monoclinic KTlO [No. 12], +1.6% uniaxial strain along [100] by evGW@r2SCAN => calculated min. direct gap 3.091 eV
orthorhombic LiNaTa<sub>2</sub>Se<sub>6</sub> [No. 38] by DFT-PBEsol => V/N 32.5 Å³/atom
hexagonal FeGe [P6/mmm] by TM => D(E) averaged from about 0.2 eV below to about 0.2 eV above E<sub>F</sub> 0.675 states/eV per atom, spin polarization near E<sub>F</sub> -41.28 %, maximum local spin moment 1.472 μ_B; vs experiment: ordered moment 1.5 μB (B35-type hexagonal kagome (CoSn type), single crystal, for Fe, neutron scattering)
2H-WSe2 [P63/mmc] by DFT-r2SCAN => hole effective mass (harmonic mean over directions) 0.842 m₀, median ħω of optical transitions 4.320 eV; vs experiment: WSe2 (1H monolayer, P63/mmc): hole mass 0.42 m_e (monolayer, doped, scanning SET compressibility)
triclinic C<sub>3</sub>H<sub>7</sub>PO<sub>2</sub> [No. 2] by HSE06+D3 => V/N 10.6 Å³/atom
tetragonal BeZn<sub>3</sub>Se<sub>4</sub> [No. 121] by DFT-r2SCAN => calculated min. direct gap 2.503 eV
CaRhO6Br [P312], -2.4% biaxial strain in the (0001) plane by PBEsol+DMFT => maximum PM-phase persistent d-shell moment 0.041 μ_B, largest equal-time local magnetic moment of any d shell 1.105 μ_B
cubic ZrPdAgTl [No. 216] by DFT-PBEsol => E<sub>f</sub> -0.29 eV atom⁻¹
trigonal ordered Mg<sub>0.5</sub>Hg<sub>0.5</sub>S [No. 156] by DFT-r2SCAN => V/N 24.3 Å³/atom
cubic ZrCoCu<sub>4</sub> [No. 216] by MACE-MPA-0 (machine-learned potential) => isotropic aggregate V<sub>P</sub> 5.309 km/s, v<sub>t</sub> (polycrystal) 2.765 km/s, θ<sub>D</sub> from elastic constants 389.0 K
Ta2N [P-31m], +1.5% biaxial strain in the (0001) plane, other dimensions held by rSCAN => D(E) averaged from about 0.2 eV below to about 0.2 eV above E<sub>F</sub> 0.336 states/eV per atom
fct CoPt by SOGGA => D(E) averaged from about 0.2 eV below to about 0.2 eV above E<sub>F</sub> 1.082 states/eV per atom, Fermi velocity averaged over the Fermi surface 3.894 10⁵ m/s, spin polarization near E<sub>F</sub> -60.87 %, maximum local spin moment 1.799 μ_B; vs experiment: ordered moment 1.7 μB (for Co, on a powder)
tetragonal Mn<sub>2</sub>CuGaN [No. 123] by PBEsol+SOC (remark: not the ground state) => magnetic moment 1.08 μ_B/atom
rhombohedral magnesium carbodiimide [No. 166], -1% uniaxial strain along [0001] by TM => hole effective mass (harmonic mean over directions) 1.155 m₀, strain energy 1.286 meV/atom, uniaxial stress (tension positive) -3.681 GPa
trigonal YSc<sub>2</sub>S<sub>3</sub> [No. 164] by HSE12s => D(E) averaged from about 0.2 eV below to about 0.2 eV above E<sub>F</sub> 0.433 states/eV per atom
tetragonal CoPt<sub>6</sub>Ni [No. 123] by PET-OMat-S (machine-learned potential) => V/N 14.6 Å³/atom
InGaP2 [P3m1] by optB88-vdW => V/N 24.1 Å³/atom
tetragonal Ti<sub>5</sub>Co<sub>4</sub>Pt [No. 123] by DFT-r2SCAN => D(E) averaged from about 0.2 eV below to about 0.2 eV above E<sub>F</sub> 0.704 states/eV per atom, spin polarization near E<sub>F</sub> 53.61 %, maximum local spin moment 1.197 μ_B
monoclinic Ba<sub>3</sub>Ga<sub>4</sub>Ge<sub>2</sub> [No. 12], -0.75% biaxial strain in the (001) plane by DFT-r2SCAN (remark: doubtful) => longest Ba bond length in the first coordination shell 3.617 Å
MnPt3Pd [Imm2] by DFT (LDA) (remark: not the ground state) => magnetic moment 0.74 μ_B/atom
SrPd2SnP [I4mm], -1.2% biaxial strain in the (001) plane by DFT-r2SCAN => ε<sub>⊥</sub> (normal to the (001) plane) 1.464 %
HfTiSi4 [F222], +1.2% biaxial strain in the (001) plane by DFT-r2SCAN (remark: doubtful) => strain energy 4.096 meV/atom
NaLi2AcP2 [P-3m1], +0.8% uniaxial strain along [0001] by DFT-HSE06 => unit-cell edge length a 4.384 Å, cell length c 7.282 Å, volumetric mass density 4.464 g/cm³, nearest-neighbor distance averaged over all atoms 2.733 Å, shortest P–neighbor distance in the first coordination shell 2.625 Å, longest P bond length in the first coordination shell 3.157 Å
monoclinic C<sub>13</sub>H<sub>9</sub>BrN<sub>2</sub>O<sub>2</sub>S [No. 14] by optPBE-vdW (remark: doubtful: it includes the strain energy of another functional's geometry) => E<sub>f</sub> -0.12 eV atom⁻¹